Simulation summary

* Cd2MgSeTe2 in C2, no. 5: optPBE-vdW cell volume per atom 28.9 Å3/atom
* MgLu3O in Pmmm, no. 47: HSE06 cell volume per atom 21.8 Å3/atom
* RuAgZnSn in F-43m: optB88-vdW cell volume per atom 16.8 Å3/atom
* LiAgCu in Imm2, no. 44: SevenNet-l3i5 (machine-learned potential) cell volume per atom 14.7 Å3/atom
* VSiO2 in R-3m, no. 166: HSE06 cell volume per atom 9.4 Å3/atom
* ZrSnSe2Te2 in P3m1, no. 156: SCAN+rVV10 cell volume per atom 29.0 Å3/atom
* TaVN2 in Pmm2, no. 25: PBEsol cell volume per atom 9.6 Å3/atom
* Pd5Al in P4/mmm, no. 123: LDA cell volume per atom 14.0 Å3/atom
* AgAlSe2O8 in C2/m: r2SCAN cell volume per atom 13.0 Å3/atom
* Al3GaC2O2 in Fmm2, no. 42: r2SCAN+SOC cell volume per atom 11.4 Å3/atom
* CaLa3 in P-6m2: PET-OMAD-S (machine-learned potential) cell volume per atom 36.1 Å3/atom
* Si in C2/m, no. 12, 1 GPa: PBEsol cell volume per atom 20.6 Å3/atom; vs observed: Si (Fd-3m) at ambient pressure: volume 20.02 Å³/atom (diffraction)
* NaC2Se2 in C2/m, no. 12: PBEsol+D3 cell volume per atom 23.3 Å3/atom
* HfMoCu in P4/nmm, no. 129: HSE06 cell volume per atom 16.2 Å3/atom
* K2Ta2SeS3 in P3m1, no. 156: PBEsol cell volume per atom 20.0 Å3/atom
* CdB2O4 in Cccm, no. 66, under uniaxial strain of +0.8% in the [100] direction: r2SCAN cell volume per atom 9.4 Å3/atom